Compound  Space group  Case  measured  Functional  Remark  Result
AlGaPAs  I212121  -  -  GFN1-xTB (tight binding)  -  configurational energy (P-4m2 ordering taken as zero) -17.75 meV/atom
orthorhombic Ge2ZrHfO6  No. 25  -  -  MACE-MPA-0 (machine-learned potential)  -  volume 14.4 Å^3/atom
YSc3AlN5  Cm  +1% biaxial strain in the (010) plane, other dimensions held  -  SCAN  -  strain energy 2.891 meV/atom; average in-plane stress (tensile positive) 4.086 GPa
galena (PbS)  -  -  Poisson's ratio = 0.276 (isotropic average of measured elastic constants), longitudinal speed of sound = 3.65 km/s (from the elastic moduli and density), transverse speed of sound = 1900 m/s (300 K, ultrasonic pulse-echo), Debye temperature = 229 K (from elastic constants)  r2SCAN  -  polycrystalline Poisson's ratio ν (Hill average) 0.265; longitudinal acoustic velocity (polycrystalline average) 3.686 km/s; v_t (polycrystal) 2.084 km/s; Debye temperature from elastic wave velocities 231.0 K
monoclinic YSc2AlN4  No. 10  -3% uniaxial strain along [010]  -  PBEsol  -  volume 11.2 Å^3/atom
trigonal Cd3Hg3S5Se  No. 156  -3% biaxial strain in the (0001) plane  -  Stillinger-Weber (force field)  -  volume 24.5 Å^3/atom
WMoO6  Pmm2  -  -  PBEsol  -  longest Mo–X distance (X = first-shell neighbor) 1.900 Å
hexagonal Ta6AlSiC4  No. 187  -  -  LAK  -  electronic DOS in a window of about ±0.4 eV centered on the Fermi energy 0.306 states/eV per atom
trigonal Al3PAsSb  No. 156  at 4 GPa  -  PBE  -  lowest zone-centre optic mode frequency (negative when imaginary) 49.76 cm-1
tetragonal KLaSn2O6  No. 123  -  -  SevenNet-l3i5 (machine-learned potential)  without LO-TO splitting  maximum zone-center phonon frequency (no LO-TO splitting) 686 cm-1
wurtzite AlP  No. 186  -  -  PBEsol  -  hole effective mass (harmonic mean over directions) 0.428 m_0
tetragonal CoNi6Cu  No. 123  -0.8% uniaxial strain along [001]  -  PBEsol  -  net magnetization 0.67 Bohr magnetons per atom
Sr2PdCdO4  P4/mmm  -  -  PBEsol  -  mass density 5.387 g/cc; mean nearest-neighbour (NN) spacing 2.133 Å; lattice constant a 3.885 Å; lattice parameter c 9.354 Å; mean Cd-site bond distance (CN = 2) 1.999 Å
rhombohedral MgAl2SnO6  No. 155  -  -  PBEsol  -  hole effective mass (harmonic mean over directions) 0.651 m_0
tetragonal WTeO6  No. 99  -  -  PBE  without LO-TO splitting  maximum zone-center phonon frequency (no LO-TO splitting) 955 cm-1
tetragonal Mn6SnGeC2  No. 123  +1% uniaxial strain along [001]  -  PBE  -  lattice constant a 3.840 Å; lattice parameter c 7.777 Å; mass density 7.893 g/cc; mean nearest-neighbour (NN) spacing 2.080 Å; smallest first-neighbour distance of tin 2.715 Å; longest Sn–X distance (X = first-shell neighbor) 2.806 Å
trigonal YScGaN3  No. 156  -3.6% biaxial strain in the (0001) plane  -  HSE06  -  theoretical E_g^dir 2.585 eV
TiWO5  Amm2  -  -  PET-OMat-S (machine-learned potential)  -  volume 13.4 Å^3/atom
rhombohedral Co3NiSi4  No. 146  -  -  SevenNet-l3i5 (machine-learned potential)  -  E_form -0.60 eV per atom
monoclinic TiNb2TaC4  No. 10  +1.5% uniaxial strain along [100]  -  r2SCAN  -  electronic DOS in a window of about ±0.2 eV centered on the Fermi energy 0.335 states/eV per atom; strain energy 3.738 meV/atom; tension-positive uniaxial stress 7.335 GPa
rhombohedral SrAl2TiO6  No. 155  at 6 GPa  -  r2SCAN  -  ΔV/V_0 -3.197 %
rhombohedral Ba3WO6  No. 148  +1.6% biaxial strain in the (0001) plane, other dimensions held  -  r2SCAN  -  mean nearest-neighbour (NN) spacing 2.167 Å; smallest first-neighbour distance of tungsten 1.952 Å; longest W–X distance (X = first-shell neighbor) 1.961 Å
GeSi3  P3m1  +1.6% uniaxial strain along [0001], other dimensions held  -  GFN1-xTB (tight binding)  -  theoretical E_g^dir 0.729 eV
Pb5CdTe6  C2/m  +4.5% uniaxial strain along [010]  -  PBE  -  longest Cd–X distance (X = first-shell neighbor) 3.199 Å; strain averaged over the two transverse directions -1.349 %